CuAsS [Pmn21]
functional: SevenNet-l3i5 (machine-learned potential)
remark: without LO-TO splitting
highest-frequency Γ mode without LO–TO splitting: 312 cm^-1

In2Ga2AlAs5 [I-4m2]
functional: PET-OMAD-S (machine-learned potential)
remark: without LO-TO splitting
highest-frequency Γ mode without LO–TO splitting: 355 cm^-1

Ti6Mn3TlCd2 [Cmmm]
functional: PET-OMat-S (machine-learned potential)
remark: without LO-TO splitting
highest-frequency Γ mode without LO–TO splitting: 291 cm^-1

Sr2CuZn [R3m]
functional: PBEsol
remark: without LO-TO splitting
highest-frequency Γ mode without LO–TO splitting: 179 cm^-1

KCdIrH6 [F-43m]
functional: HSE06
remark: without LO-TO splitting
highest-frequency Γ mode without LO–TO splitting: 2089 cm^-1

Mo3S3Se2Te [P3m1], +1.6% [1-100] uniaxial strain
functional: PET-OMAD-S+D3(BJ) (machine-learned potential)
remark: without LO-TO splitting
highest-frequency Γ mode without LO–TO splitting: 438 cm^-1

chalcopyrite ZnSnN2 [I-42d], (001) in-plane biaxial strain of +1%
functional: HSE06
remark: without LO-TO splitting
highest-frequency Γ mode without LO–TO splitting: 679 cm^-1

A15 Mo3Sn, (001) in-plane biaxial strain of -2%
functional: PBEsol
remark: without LO-TO splitting
highest-frequency Γ mode without LO–TO splitting: 266 cm^-1

CsSnFBr2 [P21/m], at 1.5 GPa
functional: MACE-MPA-0 (machine-learned potential)
remark: without LO-TO splitting
highest-frequency Γ mode without LO–TO splitting: 413 cm^-1

Ga4BAs5 [I-4m2]
functional: PET-OMat-S+D3(BJ) (machine-learned potential)
remark: without LO-TO splitting
highest-frequency Γ mode without LO–TO splitting: 557 cm^-1

Ti2SiGe [P2/m]
functional: PBEsol
remark: without LO-TO splitting
highest-frequency Γ mode without LO–TO splitting: 354 cm^-1

Ru4S3OCl4 [P3m1]
functional: r2SCAN+rVV10
remark: doubtful; without LO-TO splitting
highest-frequency Γ mode without LO–TO splitting: 472 cm^-1

CoNiAl2 [P4/mmm]
functional: PET-OMat-S (machine-learned potential)
remark: without LO-TO splitting
highest-frequency Γ mode without LO–TO splitting: 364 cm^-1

NaYSSe [R3m]
functional: PET-OMat-S (machine-learned potential)
remark: without LO-TO splitting
highest-frequency Γ mode without LO–TO splitting: 253 cm^-1

Fe2SnGe [Fm-3m]
functional: SevenNet-0 (machine-learned potential)
remark: without LO-TO splitting
highest-frequency Γ mode without LO–TO splitting: 173 cm^-1

Nb3B4 [Immm], (100) in-plane biaxial strain of -0.8%
functional: r2SCAN
remark: without LO-TO splitting
highest-frequency Γ mode without LO–TO splitting: 774 cm^-1

NbPt2 [Immm]
functional: r2SCAN
remark: without LO-TO splitting
highest-frequency Γ mode without LO–TO splitting: 194 cm^-1

In6P3AsSb2 [P3m1], -1% uniaxial strain along [1-100]
functional: r2SCAN
remark: without LO-TO splitting
highest-frequency Γ mode without LO–TO splitting: 319 cm^-1

Pd4AuSn [C2/m], -0.75% [001] uniaxial strain
functional: r2SCAN
remark: without LO-TO splitting
highest-frequency Γ mode without LO–TO splitting: 195 cm^-1

CsNa2P [Pmmn]
functional: HSE06
remark: without LO-TO splitting
highest-frequency Γ mode without LO–TO splitting: 229 cm^-1

Cd4HgSSe4 [R3m], +1.6% biaxial strain in the (0001) plane, other dimensions held
functional: PET-MAD-S 1.6 (machine-learned potential)
remark: without LO-TO splitting
highest-frequency Γ mode without LO–TO splitting: 260 cm^-1

Rb2LiRhBr6 [P-3m1], +3% [11-20] uniaxial strain
functional: PBEsol
remark: without LO-TO splitting
highest-frequency Γ mode without LO–TO splitting: 290 cm^-1

Co2NiSi3P6 [C2], (010) in-plane biaxial strain of +2.4%
functional: PBEsol
remark: without LO-TO splitting
highest-frequency Γ mode without LO–TO splitting: 511 cm^-1

beta-GaSe, +1.5% [1-100] uniaxial strain
functional: r2SCAN+D3(BJ)
remark: without LO-TO splitting
highest-frequency Γ mode without LO–TO splitting: 308 cm^-1
observed: unstrained GaSe (hexagonal layered (beta), P63/mmc): highest zone-centre phonon 306.4 cm⁻¹ (single crystal, Raman scattering)

Sc2GeSe4 [Fd-3m]
functional: PET-MAD-S 1.6 (machine-learned potential)
remark: without LO-TO splitting
highest-frequency Γ mode without LO–TO splitting: 279 cm^-1

MgTi2Cu3 [P4/mmm], on the lattice of MgTi2Pd3
functional: HSE06
remark: doubtful; without LO-TO splitting
highest-frequency Γ mode without LO–TO splitting: 227 cm^-1

Zn3Al [I4/mmm]
functional: LDA
remark: without LO-TO splitting
highest-frequency Γ mode without LO–TO splitting: 285 cm^-1

wurtzite InP [P63mc], +0.75% uniaxial strain along [1-100]
functional: PBEsol
remark: without LO-TO splitting
highest-frequency Γ mode without LO–TO splitting: 325 cm^-1
observed: unstrained InP (zinc blende, F-43m): highest zone-centre phonon 305 cm⁻¹ (single crystal, 300 K, Raman scattering)

TlSnBr3 [R-3]
functional: LDA
remark: doubtful: it relaxed to a cell whose proportions differ from the given one's by over 8%; without LO-TO splitting
highest-frequency Γ mode without LO–TO splitting: 147 cm^-1

Fe7Al2 [P-3m1], 6 GPa
functional: CHGNet 0.3.0 (machine-learned potential)
remark: without LO-TO splitting
highest-frequency Γ mode without LO–TO splitting: 313 cm^-1

NiZrO3 [R-3], (10-10) plane strained biaxially by +1.5%, remaining dimensions unchanged
functional: rigid-ion Morse (force field)
remark: without LO-TO splitting
highest-frequency Γ mode without LO–TO splitting: 762 cm^-1

Ag3VSSe3 [R3m]
functional: PBEsol
remark: without LO-TO splitting
highest-frequency Γ mode without LO–TO splitting: 389 cm^-1